First-principles data

crystal  space group  theory  calculated E_gap [eV]  experimental value
Rb2LiVO4  Cmc21  PBE  3.9  band gap = 3.8 eV (orthorhombic Cmc21, powder, UV-vis-NIR diffuse reflectance)